Computed values

We ran HSE06 hybrid DFT on Hf4InGaC2 (R-3m, #166) and found that its calculated VBM–CBM gap is 0.00 eV. We ran rev-vdW-DF2 on C10H6As4O4 (Fmmm, #69) (under biaxial strain of +2.4% in the (001) plane) and found that its mean density of states in a window of roughly ±0.4 eV centred on EF is 0.058 states/eV per atom. We ran rVV10 on C16H8F4I2N2O2 (P-1) and found that its average volume per atom is 12.5 Å3/atom. When it is measured, the volume is 12.67 Å³/atom (90 K, diffraction). We ran r2SCAN meta-GGA on VNiSi (Pnma) (-1% biaxial strain in the (010) plane) and found that its mean density of states in a window of roughly ±0.4 eV centred on EF is 0.736 states/eV per atom, its strain energy per atom is 1.924 meV atom⁻¹ and its average of the two in-plane principal stresses (tension taken as positive) is -2.515 GPa. We ran rVV10 on C6H8B2O4 (P-1, #2) and found that its average volume per atom is 8.9 Å3/atom. Measurements on C6H8B2O4 (P-1) find a volume of 9.30 Å³/atom (293 K, diffraction). When Hf4Fe3Pt (P4/mmm, #123) is calculated with GGA-PBEsol, the average volume per atom is 15.6 Å3/atom. When Ba4Pt (Pm-3m, #221) (+1.5% biaxial (001) strain at constant perpendicular cell length) is calculated with r2SCAN meta-GGA, the mean density of states in a window of roughly ±0.2 eV centred on EF is 0.762 states/eV per atom, the strain energy per atom is 3.020 meV atom⁻¹ and the average of the two in-plane principal stresses (tension taken as positive) is 0.591 GPa. We ran EAM (force field) on Co4Pd3Pt2 (C2/m, #12) and found that its Hill-averaged shear modulus GH is 63.58 GPa, its E_VRH is 174.4 GPa, its Poisson's ratio (Hill) is 0.372, its speed of sound (longitudinal, polycrystalline) is 4.854 km/s, its aggregate shear-wave velocity VS is 2.193 km/s and its Debye characteristic temperature from elastic data is 311.6 K. We ran DFT-LDA on C3H12GaN (R3m, #160) and found that its hole effective mass mh* harmonically averaged over directions is 1.479 m0. When PtNi2CuGa4 (P4mm) is calculated with HSE06 hybrid DFT, the average volume per atom is 13.1 Å3/atom. When BaSr2Ti3O9 (P4/mmm, #123) (under biaxial strain of -0.5% in the (100) plane) is calculated with PET-OMAD-S (machine-learned potential), the strain energy per atom is 0.669 meV atom⁻¹ and the average of the two in-plane principal stresses (tension taken as positive) is -1.791 GPa. When Mg2Zn4Se5Te (Cm, #8) (under biaxial strain of +2% in the (100) plane) is calculated with HSE06 hybrid DFT, the longest Mg–X distance (X = first-shell neighbor) is 2.756 Å and the ε⊥ (normal to the (100) plane) is -1.310 %. When BaZn2Si (Cmcm, #63) is calculated with HSEsol, the mean density of states in a window of roughly ±0.2 eV centred on EF is 0.193 states/eV per atom and the energy relative to the R3m phase is -50.65 meV atom⁻¹. We ran MACE-MPA-0 (machine-learned potential) on Cd5SSe3Te (I4mm, #107) (remark: without LO-TO splitting) and found that its highest-frequency Γ mode without LO–TO splitting is 210 cm^-1. We ran r2SCAN meta-GGA on Ag2CdGeTe4 (I-42m, #121) (uniaxial strain ε = -3% along [100]) and found that its strain energy per atom is 2.224 meV atom⁻¹ and its uniaxial stress (tension positive) is -0.693 GPa. We ran r2SCAN meta-GGA on Be2Hf (P6/mmm) (+2.25% uniaxial strain along [11-20]) (remark: without LO-TO splitting) and found that its highest-frequency Γ mode without LO–TO splitting is 629 cm^-1.